First-principles data

[rev-vdW-DF2] WS2 (P63/mmc): reciprocal of the direction-averaged inverse hole effective mass = 0.677 m₀; vs lab value: WS2 (single layer, P63/mmc): hole mass = 0.39 m_e (monolayer, film, 300 K, parabolic fit of ARPES bands)
[AM05] Li2SiGeO5 (Cc, no. 9) (remark: doubtful): reciprocal of the direction-averaged inverse hole effective mass = 3.555 m₀
[GLLB-SC] W3MoS5Te2Se (Pm, no. 6): reciprocal of the direction-averaged inverse hole effective mass = 1.003 m₀
[DFT (PBE)] Be2Zn2Se3Te (Pmm2, no. 25) (remark: doubtful): reciprocal of the direction-averaged inverse hole effective mass = 0.454 m₀
[PBE+D3(BJ)] beta-GaSe, 2D sheet, number of layers: 3: reciprocal of the direction-averaged inverse hole effective mass = 1.797 m₀
[DFT (PBE)] Mg3SnGe2Si2N8 (P1, no. 1) (remark: doubtful): reciprocal of the direction-averaged inverse hole effective mass = 1.070 m₀
[DFT (PBEsol)] cadmium magnesium zinc telluride CdMg2ZnTe4 (Pm, no. 6): reciprocal of the direction-averaged inverse hole effective mass = 0.359 m₀, polycrystalline shear modulus in the Voigt-Reuss-Hill approximation = 13.70 GPa, Young's modulus (Voigt–Reuss–Hill average) = 36.88 GPa, maximum phonon frequency at Γ (simulation cell) = 254.0 cm⁻¹, energy relative to the composition-weighted average of CdZn3Te4 and CdMg3Te4 in their Pm forms = 9.706 meV/atom, Voigt-Reuss-Hill Poisson ratio ν_VRH = 0.346
[LAK] B2CSe (R3m): reciprocal of the direction-averaged inverse hole effective mass = 0.347 m₀
[DFT-LDA] lead zirconium titanium oxide Pb2ZrTiO6 (Amm2, no. 38): reciprocal of the direction-averaged inverse hole effective mass = 0.586 m₀
[DFT-LDA] tin oxide SnO (Pmn2_1, no. 31), 2D sheet, number of layers: 2 (remark: doubtful): reciprocal of the direction-averaged inverse hole effective mass = 2.977 m₀
[DFT (PBE)] Li8SeS3O16 (P1, no. 1) (remark: doubtful): reciprocal of the direction-averaged inverse hole effective mass = 7.888 m₀
[DFT (PBE)] Ba2OI2 (Ibam) (remark: doubtful): reciprocal of the direction-averaged inverse hole effective mass = 1.814 m₀
[PBE+D3(BJ)] WSSe (P3m1, no. 156), 2D sheet, 1L: reciprocal of the direction-averaged inverse hole effective mass = 0.469 m₀
[DFT-LDA] Sb2SeSI2 (Pmc2_1, no. 26): reciprocal of the direction-averaged inverse hole effective mass = 0.685 m₀
[revPBE] 2H-WTe2 (P63/mmc): reciprocal of the direction-averaged inverse hole effective mass = 0.486 m₀
[DFT (PBEsol)] zinc-blende GaN: reciprocal of the direction-averaged inverse hole effective mass = 0.353 m₀; vs lab value: GaN (wurtzite, P63mc): hole mass = 0.8 m_e (approximate)
[PBE+D3] Ge2As2O (Cmc2_1, no. 36): reciprocal of the direction-averaged inverse hole effective mass = 0.331 m₀
[GFN1-xTB (tight binding)] SnGeSi6C8 (Cm, no. 8): reciprocal of the direction-averaged inverse hole effective mass = 0.833 m₀, polycrystalline shear modulus in the Voigt-Reuss-Hill approximation = 124.0 GPa, Young's modulus (Voigt–Reuss–Hill average) = 307.0 GPa, maximum phonon frequency at Γ (simulation cell) = 821.2 cm⁻¹, energy relative to the composition-weighted average of SnSi3C4 and GeSi3C4 in their R3m forms = -9.244 meV/atom
[DFT (PBE)] CsKAgInCl6 (F-43m, no. 216) (remark: doubtful): reciprocal of the direction-averaged inverse hole effective mass = 0.621 m₀
[DFT (PBE)] mercury indium gallium selenide Hg2InGa3Se8 (C2, no. 5): reciprocal of the direction-averaged inverse hole effective mass = 0.266 m₀
[rev-vdW-DF2] Al2Ga2PAs2Sb (Cm, no. 8): reciprocal of the direction-averaged inverse hole effective mass = 0.158 m₀
[r²SCAN+D3(BJ)] aluminum chloride AlCl3 (C2/m, no. 12): reciprocal of the direction-averaged inverse hole effective mass = 1.516 m₀
[r2SCAN meta-GGA] Zn5SeTe4 (R3m, no. 160): reciprocal of the direction-averaged inverse hole effective mass = 0.247 m₀
[PW91] magnesium cadmium zinc oxide MgCd2Zn3O6 (R3, no. 146): reciprocal of the direction-averaged inverse hole effective mass = 0.461 m₀